Computed values

Calculations on Ba4RuAu [C2/m] with DFT (r2SCAN) yield a bulk modulus of 11 GPa.

Calculations on Ba2AuNiSb2 [P-6m2] with HSE12 yield a bulk modulus of 53 GPa.

With hybrid DFT (HSE06), we obtain for InGa2AlAs4 [I-4] a bulk modulus of 75 GPa.

With r2SCAN+D3(BJ), we obtain for Zr2N2BrI [Pmm2] a bulk modulus of 42 GPa.

Calculations on Hg3Zn2Se5 [Cm] with Stillinger-Weber (force field) yield a bulk modulus of 57 GPa.

With DFT (LDA), we obtain for rock-salt neptunium monoselenide a bulk modulus of 95 GPa. When NpSe (Fm-3m) is measured, the bulk modulus is 60 GPa.

With SevenNet-l3i5 (machine-learned potential), we obtain for Ru3IrGa4 [R-3m] a bulk modulus of 204 GPa.

Calculations on Fe6PtNi [Fm-3m] with MACE-MPA-0 (machine-learned potential) yield a bulk modulus of 160 GPa.

Calculations on Ag3AsS3Te [R3m] with PET-MAD-S 1.6 (machine-learned potential) (remark: doubtful: it relaxed to a cell whose proportions differ from the given one's by over 8%) yield a bulk modulus of 12 GPa.

Calculations on VSe (vanadium monoselenide) [Cmcm] with DFT (PBEsol) yield a bulk modulus of 95 GPa.

Calculations on BaNbP2O8 [P-3m1] with SevenNet-0 (machine-learned potential) yield a bulk modulus of 64 GPa.

Calculations on WNi7 [P-6m2] with DFT (r2SCAN) yield a bulk modulus of 249 GPa.

With PET-MAD-S 1.6 (machine-learned potential), we obtain for Ga3Al4P6N [R3m] a bulk modulus of 87 GPa.

With PET-OMat-S (machine-learned potential), we obtain for Hf3VFe8 [R3m] a bulk modulus of 128 GPa.

Calculations on Cd3SeTe2 [P-3m1] with r2SCAN+rVV10 yield a bulk modulus of 61 GPa.

With PET-OMat-S (machine-learned potential), we obtain for ZnAg2SiTe3S [P1] a bulk modulus of 43 GPa.

With PET-OMat-S (machine-learned potential), we obtain for TaGe2 (tantalum digermanide) [P6_222] a bulk modulus of 152 GPa.

Calculations on PtCoNi2Al4 [Amm2] with PET-OMat-S (machine-learned potential) yield a bulk modulus of 166 GPa.

Calculations on TaIr3 [R-3m] with MACE-MPA-0 (machine-learned potential) yield a bulk modulus of 383 GPa.

With PET-OMAD-S (machine-learned potential), we obtain for ZnPbTe2 [P4/mmm] a bulk modulus of 47 GPa.

Calculations on Cs2NaBi [P63/mmc] with PET-MAD-S 1.6 (machine-learned potential) yield a bulk modulus of 10 GPa.

Calculations on Ag2TiS2Te [Cmc2_1] with MACE-MPA-0 (machine-learned potential) yield a bulk modulus of 33 GPa.

With DFT (r2SCAN), we obtain for Au2Ag6Bi [Immm] a bulk modulus of 96 GPa.

Calculations on diamond-cubic Ge [Fd-3m] with PET-OMat-S (machine-learned potential) yield a bulk modulus of 56 GPa. As measured, it has a bulk modulus of 77.8 GPa (single crystal, 298 K, from single-crystal stiffnesses).